Compound, Symmetry, System, Theory, Remark, Result, experiment
Hf4ZrS2Se8, P-3m1, -, PET-OMAD-S+D3(BJ) (machine-learned potential), without LO-TO splitting, highest Γ-point phonon frequency 309 cm-1, -
Ag2In, Pmm2, "+2.4% biaxial strain parallel to (100), zero out-of-plane strain", PBE+D3, -, electronic DOS in a window of about ±0.4 eV centered on the Fermi energy 0.294 states/eV per atom; avg. in-plane stress (+ = tension) 3.355 GPa, -
InScO3, P3m1, (11-20) in-plane biaxial strain of -2.4%, GLLB-SC, -, electron effective mass 0.41 m₀, -
CuGaSSe, P3m1, -, PBEsol, -, lattice parameter a 3.852 Å; lattice parameter c 6.303 Å; density ρ 5.009 g/cm^3; mean nearest-neighbour (NN) spacing 2.298 Å; shortest bond length from Se to its first coordination sphere 2.341 Å; d_max from Se to its first coordination shell 2.344 Å, -
InTe, C2/m, -, PET-MAD-S 1.6+D3(BJ) (machine-learned potential), doubtful: it relaxed to a cell whose proportions differ from the given one's by over 8%, B_0 24 GPa, InTe (I4/mcm): bulk modulus = 28.7 GPa (high-pressure diffraction)
rock-salt LaS, Fm-3m, -, LDA, without LO-TO splitting, highest Γ-point phonon frequency 273 cm-1, -
AgGaSSe, Amm2, -, r2SCAN+D3(BJ), -, electronic DOS in a window of about ±0.2 eV centered on the Fermi energy 0.200 states/eV per atom; average Fermi velocity 9.048 10⁵ m/s, -
Zr2S3Se, P3m1, -, optB88-vdW, doubtful: it includes the strain energy of another functional's geometry, enthalpy of formation -1.68 eV per atom, -
CdI2-type HfS2, -, -, HSE06, -, calculated E_g 1.78 eV, band gap = 1.9 eV
In2AlGaAs4, Pm, -, PBEsol, doubtful: the gap is so narrow that the bands may be inverted, hole effective mass (harmonic mean over directions) 0.055 m₀, -
In3GaPAs3, Pmm2, -0.75% uniaxial strain along [100], LAK, -, energy difference ΔE with respect to the unstrained lattice 0.468 meV per atom; stress along the uniaxial loading direction (positive for tension) -0.701 GPa, -
galena (PbS), Fm-3m, under uniaxial strain of +1.5% in the [001] direction, PBE, without LO-TO splitting, highest Γ-point phonon frequency 59 cm-1, "unstrained PbS (Fm-3m): highest zone-centre phonon = 65.04 cm⁻¹ (300 K, zone-centre TO phonon)"
beta-GaS, P63/mmc, +4.5% biaxial strain in the (0001) plane, HSE06@PBE, -, calculated E_g 1.44 eV, unstrained GaS (P63/mmc): band gap = 2.5 eV
MgGaB2C2, Pmm2, -, PBEsol, -, electronic DOS in a window of about ±0.2 eV centered on the Fermi energy 0.175 states/eV per atom, -
IrRh2Al3, C2/m, (001) in-plane biaxial strain of -2.4%, PBEsol, -, lattice parameter a 8.231 Å; b 5.808 Å; lattice parameter c 6.756 Å; density ρ 10.35 g/cm^3; mean nearest-neighbour (NN) spacing 2.518 Å; shortest bond length from Rh to its first coordination sphere 2.517 Å, -
NbMoN2, P-3m1, (10-10) in-plane biaxial strain of +2%, LAK, -, electronic DOS in a window of about ±0.2 eV centered on the Fermi energy 0.394 states/eV per atom; average Fermi velocity 5.908 10⁵ m/s, -
LaIn6, P4/nbm, -, PBE, -, electronic DOS in a window of about ±0.4 eV centered on the Fermi energy 0.263 states/eV per atom, -
cubic TaN, -, -, PBEsol, doubtful, enthalpy of formation -1.04 eV per atom, TaN (phase not stated): formation enthalpy = -58.2 kcal/mol (298 K)
2H-SiGe, -, -, Tersoff (force field), -, polycrystalline shear modulus in the Voigt-Reuss-Hill approximation 56.95 GPa; E_Hill 140.0 GPa; energy relative to the Pmma phase 1.65 meV per atom; isotropic Poisson ratio (VRH) 0.230; Vickers hardness (empirical model) 8.599 GPa; longitudinal sound speed in the polycrystalline material 6.424 km/s, -
HfWTi2O8, Imm2, under uniaxial strain of -2.4% in the [010] direction, SevenNet-l3i5 (machine-learned potential), -, energy difference ΔE with respect to the unstrained lattice 7.219 meV per atom; stress along the uniaxial loading direction (positive for tension) -8.424 GPa, -
tetragonal perovskite BaTiO3, -, "+1% biaxial strain parallel to (001), zero out-of-plane strain", PW91, -, energy difference ΔE with respect to the unstrained lattice 2.960 meV per atom; avg. in-plane stress (+ = tension) 3.585 GPa, -
InGa3Al2P6, Pm, under uniaxial strain of +1.5% in the [010] direction, GFN1-xTB (tight binding), -, energy difference ΔE with respect to the unstrained lattice 1.496 meV per atom; stress along the uniaxial loading direction (positive for tension) 1.413 GPa, -
Co3Pt2Cu3, P4mm, -, LDA, -, net magnetization 0.69 μ_B/atom, -
PbTi2GeO6, P4mm, -, r2SCAN, -, hole effective mass (harmonic mean over directions) 0.712 m₀, -